[r2SCAN] trigonal YLuAg2Te4 in P-3m1, 1 + 1 superlattice: formation enthalpy = -1.0 eV/atom
[SevenNet-0 (machine-learned potential)] orthorhombic Sn3Se in Pmm2: atomic volume = 29 Å^3/atom
[PBEsol] CdHgTe2 in P4/mmm, 3 + 3 superlattice: atomic volume = 27 Å^3/atom
[PBEsol] orthorhombic ordered ZrIn0.5Ga0.5 in Cmmm: formation enthalpy = -0.4 eV/atom
[HSE06+D3(BJ)] Ti2PSe2, sheet, two layers, parallel, Se over Se: computed band gap = 0.0 eV
[r2SCAN] orthorhombic Al2Ga2N2PAs in Amm2, 1 + 1 superlattice: reflectance (589 nm) = 23.59 %, real refractive index (589 nm) = 2.866, 589 nm extinction coefficient = 0.240, 193 nm extinction coefficient = 2.432
[LDA] orthorhombic Ti2AgAu in Pmm2, 1 + 1 superlattice (remark: doubtful: it includes the strain energy of another functional's geometry): formation enthalpy = -0.2 eV/atom
[SCAN+rVV10] trigonal Ag4PtAu in P-3m1, 3 + 3 superlattice (remark: doubtful: it includes the strain energy of another functional's geometry): formation enthalpy = 0.0 eV/atom
[PET-OMat-S (machine-learned potential)] CaCdP in C2/m: compression modulus = 49 GPa
[r2SCAN] tetragonal ordered Al0.5Ga0.5Te in P4/mmm, 3 + 3 superlattice: density ρ = 5.798 g/cm³, mean nearest-neighbour (NN) spacing = 2.848 angstrom, lattice parameter along the a axis = 4.149 angstrom, lattice constant c = 17.56 angstrom, Ga–neighbour distance averaged over the 6 closest atoms = 2.956 angstrom, Al–neighbour distance averaged over the 6 closest atoms = 2.911 angstrom
[HSE06] monoclinic BeHgSiGeAs4 in P2, 2 + 2 superlattice: atomic volume = 22 Å^3/atom
[PBEsol+DMFT] tetragonal Co2HfSiGe in I4mm, 3 + 3 superlattice: maximum long-time d-shell magnetic moment in the paramagnetic phase = 0.160 Bohr magnetons, maximum short-time (τ = 0) d-shell moment = 1.381 Bohr magnetons, quasiparticle mass enhancement = 1.276
[PBEsol] tetragonal ordered Mo0.5W0.5FePt2 in P4/mmm, 2 + 2 superlattice: total magnetic moment per atom = 0.8 μB/atom
[PBEsol] hexagonal Ir4GaSn2Pb in P-6m2, 1 + 1 superlattice: atomic volume = 19 Å^3/atom
[PBEsol] tetragonal LiHg2InS4 in I-4: computed band gap = 0.9 eV
[LDA] ZnCdTaN3 in Cm, 1 + 1 superlattice: effective mass of electrons = 0.60 m_0
[PET-OMAD-S (machine-learned potential)] hexagonal SrO (strontium oxide) in P6_3/mmc: G_Hill = 48.67 GPa, Hill-averaged Young's modulus = 123.0 GPa, C11 = 158.0 GPa, C12 = 68.72 GPa, C13 = 24.36 GPa, C33 = 233.2 GPa; vs expt.: SrO (cubic, Fm-3m): Young's modulus = 143 GPa (293 K, polycrystal average from single-crystal data); SrO (rock salt, Fm-3m): shear modulus = 59.1 GPa (single crystal, 298 K, Hill average from single-crystal constants, ultrasonic pulse)
[HSE06] orthorhombic PbSe2 (lead diselenide) in Pnnm: lattice parameter along the a axis = 5.697 angstrom, unit-cell parameter b = 7.381 angstrom, lattice constant c = 4.588 angstrom, density ρ = 6.286 g/cm³, mean nearest-neighbour (NN) spacing = 2.593 angstrom, average nearest-neighbor distance for selenium atoms = 2.353 angstrom
[HSE06+D3] BSe, sheet: electron affinity (EA) = 2.6 eV
[BEEF-vdW] tetragonal SnO2 (tin dioxide) in P4_2/nmc: atomic volume = 12 Å^3/atom; vs expt.: SnO2 (P42/mnm): volume = 11.91 Å³/atom (diffraction)
[PBEsol] LiAuS in Cmcm: harmonic mean of the directional hole effective masses = 0.433 m_0
[LDA] trigonal Mg4NiPdAl2 in P-3m1, 2 + 2 superlattice (remark: doubtful: the k-mesh, or the interpolation on it, may be too coarse): DOS within ~0.4 eV of EF = 0.333 states/eV per atom
[r2SCAN] FeRhPt in I4mm (remark: not the ground state; doubtful): formation enthalpy = -0.2 eV/atom
[HSE06] Rb2AlGaS4 in C2, 1 + 1 superlattice: formation enthalpy = -1.3 eV/atom